{"compound": "hexagonal Cs1 P1 Zn1", "space_group": "P6_3/mmc", "method": "DFT (PBEsol)", "calculated bandgap [eV]": 0.36}
{"compound": "orthorhombic C1 Cr3 N1 V1", "space_group": "Imm2", "method": "DFT (PBEsol)", "calculated bandgap [eV]": 0.00}
{"compound": "tetragonal Cd2 Pb1 Sb4 Sn1", "space_group": "I-4", "method": "TASK", "calculated bandgap [eV]": 0.00}
{"compound": "rhombohedral P4 Th3", "space_group": "R-3m", "method": "B1WC", "calculated bandgap [eV]": 0.37, "expt.": "P4 Th3 (I-43d): band gap 0.44 eV (experimental value quoted from Schoenes et al.)"}
{"compound": "hexagonal Al1 N1 Ti2", "space_group": "P6_3/mmc", "system": "shear strain of +3.38% between the [0001] and [11-20] directions", "method": "HSE12s", "calculated bandgap [eV]": 0.00, "expt.": "unstrained Al1 N1 Ti2 (MAX phase, P63/mmc): band gap 0 eV (a metal, no gap)"}
{"compound": "tetragonal Ir1 Pt1", "space_group": "P4/nmm", "system": "constrained to the FePt lattice", "method": "hybrid DFT (HSE06)", "remark": "doubtful: it relaxed to a cell whose proportions differ from the given one's by over 8%", "calculated bandgap [eV]": 0.00}
{"compound": "rhombohedral Al1 O4 Sc1 Zn1", "space_group": "R3m", "method": "mTASK", "calculated bandgap [eV]": 5.08}
{"compound": "tetragonal Rb4 Se1 Te1", "space_group": "P4/mmm", "method": "r2SCAN+rVV10", "calculated bandgap [eV]": 2.10}
{"compound": "orthorhombic Al1 Ga3 N3 Sb1", "space_group": "Amm2", "method": "WC", "calculated bandgap [eV]": 0.00}
{"compound": "tetragonal Ge3 La1 Rh1", "space_group": "I4mm", "system": "constrained to the LaCoGe3 lattice", "method": "r2SCAN+rVV10", "calculated bandgap [eV]": 0.00, "expt.": "unstrained Ge3 La1 Rh1 (I4mm): band gap 0 eV (a metal, no gap)"}
{"compound": "orthorhombic Al2 Ga1 N3", "space_group": "Immm", "method": "hybrid DFT (HSE06)", "calculated bandgap [eV]": 4.12, "expt.": "Al2 Ga1 N3 (alloy, P63mc): band gap 4.87 eV (film, optical transmittance and reflectance)"}
{"compound": "trigonal Al3 Ga1 N4", "space_group": "P3m1", "system": "uniaxial strain ∥ [0001]: +0.75%", "method": "mBJ", "calculated bandgap [eV]": 4.33, "expt.": "Al0.75Ga0.25N (alloy, wurtzite, P63mc): band gap 5.25 eV (film, 300 K, deep-UV photoluminescence)"}